{"compound": "CuGaS2", "space_group": "P4/mmm", "method": "GGA-PBEsol", "single-crystal elastic constant C13 [GPa]": 75.00, "single-crystal elastic constant C33 [GPa]": 188.9, "single-crystal elastic constant C44 [GPa]": 49.93, "ν (Hill average)": 0.297, "longitudinal sound velocity v_l (polycrystalline) [km/s]": 5.739, "polycrystalline transverse sound velocity [km/s]": 3.083}
{"compound": "IrPd3Si4", "space_group": "Pm", "method": "SevenNet-l3i5 (machine-learned potential)", "bulk modulus K [GPa]": 157}
{"compound": "WVMo2Te8", "space_group": "P3m1", "method": "LDA", "atomic volume [Å3/atom]": 24}
{"compound": "Ag4CrF7", "space_group": "F-43m", "method": "PBE+U", "a [Å]": 9.661}
{"compound": "InBSb2", "space_group": "P3m1", "method": "GGA-PBEsol", "ΔE_f [eV/atom]": 0.4}
{"compound": "TiMoAl4", "space_group": "Amm2", "method": "GGA-PBEsol", "longest Al bond length in the first coordination shell [Å]": 2.876}
{"compound": "YScIn2Al2N6", "space_group": "P3m1", "system": "+0.5% uniaxial strain along [0001]", "method": "GGA-PBEsol", "a [Å]": 3.173, "lattice parameter c [Å]": 15.48, "D_calc [g cm⁻³]": 6.168, "nearest-neighbor distance averaged over all atoms [Å]": 2.205, "min. Y–1NN distance [Å]": 2.324, "longest Y bond length in the first coordination shell [Å]": 2.331}
{"compound": "PbHgSe2", "system": "two-dimensional crystal, -1.5% biaxial strain in its plane", "method": "LDA", "hole effective mass m_h* harmonically averaged over directions [m₀]": 0.117, "total energy per atom referenced to zero strain [meV per atom]": 3.666, "average in-plane stress (tensile positive) [N/m]": -1.001}
{"compound": "ZrS2", "space_group": "P2_1/c", "system": "+2.4% biaxial strain in the (001) plane", "method": "GFN1-xTB (tight binding)", "remark": "doubtful", "effective mass of electrons [m₀]": 7.42}
{"compound": "Ta3Nb4N7", "space_group": "I4/mmm", "system": "I4/mmm order with 57% unlike pairs", "method": "GGA-PBE", "ΔE_f [eV/atom]": -1.0}
{"compound": "AuLi7O4", "space_group": "R-3m", "system": "at 4 GPa", "method": "GGA-PBE", "hole effective mass m_h* harmonically averaged over directions [m₀]": 2.056}
{"compound": "3R graphite (C)", "system": "started as C2/m", "method": "GFN1-xTB (tight binding)", "atomic volume [Å3/atom]": 9, "experimental value": "volume 8.74 Å³/atom (diffraction)"}
{"compound": "WZrTiS6", "system": "two-dimensional crystal", "method": "GGA-PBE", "nearest-neighbor distance averaged over all atoms [Å]": 2.450, "thickness between the outermost atoms [Å]": 2.986, "a [Å]": 5.930, "mean bond length between the W site and its 6 nearest neighbours [Å]": 2.437}
{"compound": "YAlO3", "space_group": "R32", "system": "-3% uniaxial strain along [0001], other dimensions held", "method": "GGA-PBEsol", "remark": "without LO-TO splitting", "highest-frequency Γ mode without LO–TO splitting [1/cm]": 721}
{"compound": "half-Heusler TiNiSn", "space_group": "F-43m", "method": "LDA", "atomic volume [Å3/atom]": 16, "experimental value": "volume 17.47 Å³/atom (diffraction)"}
{"compound": "NiCoIn", "space_group": "P6_3/mmc", "system": "at 16 GPa", "method": "GGA-PBE", "relative volume change [%]": -9.297}
{"compound": "ordered HgSe0.5Te0.5", "space_group": "P3m1", "system": "+3% uniaxial strain along [11-20]", "method": "r²SCAN", "lowest optical-branch frequency at the BZ center (negative for an imaginary mode) [1/cm]": 15.40}
{"compound": "HfGeO4", "space_group": "P-4m2", "method": "GGA-PBE", "lowest optical-branch frequency at the BZ center (negative for an imaginary mode) [1/cm]": 30.68}
{"compound": "HAsTe3", "space_group": "R-3", "system": "at 0.5 GPa", "method": "PBE+D3(BJ)", "atomic volume [Å3/atom]": 22}
{"compound": "LaB2", "space_group": "P6/mmm", "system": "+3% biaxial strain in the (11-20) plane, other dimensions held", "method": "GGA-PBEsol", "nearest-neighbor distance averaged over all atoms [Å]": 2.221, "min. B–1NN distance [Å]": 1.875, "longest B bond length in the first coordination shell [Å]": 2.041}
{"compound": "PbS", "system": "two-dimensional crystal", "method": "GGA-PBE", "nearest-neighbor distance averaged over all atoms [Å]": 2.692, "thickness between the outermost atoms [Å]": 2.813, "a [Å]": 4.245, "mean bond length between the Pb site and its 3 nearest neighbours [Å]": 2.900}
{"compound": "InSbTe3", "system": "two-dimensional crystal, -1.5% biaxial strain in its plane", "method": "GGA-PBEsol", "remark": "doubtful", "electron affinity χ [eV]": 4.5}
{"compound": "Na2CuCl3", "space_group": "P-3m1", "system": "at 3 GPa", "method": "LDA (VWN)", "calculated E_g^dir [eV]": 1.886}
{"compound": "SbGaNAs", "space_group": "R3m", "method": "GGA-PBEsol", "D_calc [g cm⁻³]": 5.938, "nearest-neighbor distance averaged over all atoms [Å]": 2.295, "a [Å]": 3.293, "lattice parameter c [Å]": 25.05, "mean bond length between the Sb site and its 3 nearest neighbours [Å]": 2.689}